Simulation summary

crystal & symmetry & system & theory & calculated band gap [eV] & expt. \\
\hline
Al2GaN3 & #156 & (0001)-plane biaxial strain: +1% & PBE+D3(BJ) & 2.82 & Al2GaN3 (alloy, P63mc): band gap 4.87 eV (film, optical transmittance and reflectance) \\
galena (PbS) & Fm-3m & - & GW (G0W0@PBE) & 0.65 & band gap 0.41 eV (powder, diffuse reflectance) \\